crystal & symmetry & method & volume [Å³/atom] & experimental value \\
\hline
Sc₄ZrNi₅ & P4/mmm, No. 123 & DFT (r2SCAN) & 15.8 & - \\
Pb3GeTe12 & I4/mmm & DFT-PBEsol & 31.4 & - \\
VNi2Ga & Fm-3m & SevenNet-0 (machine-learned potential) & 12.2 & volume = 12.23 Å³/atom (diffraction) \\
Y₄RuNi₃ & P4/mmm, No. 123 & DFT (r2SCAN) & 19.2 & - \\
SrSnF₆ & P312, No. 149 & GAM & 17.9 & - \\
La₂Ni₃PtSi₄ & P4̄m2, No. 115 & hybrid DFT (HSE06) & 16.4 & - \\
Hg6Zn5CdSe4Te8 & Fmm2 & PET-MAD-S 1.6 (machine-learned potential) & 30.3 & - \\
Mg₂Y & I4₁/amd, No. 141 & DFT (r2SCAN) & 26.3 & Mg2Y (P63/mmc): volume = 25.47 Å³/atom (diffraction) \\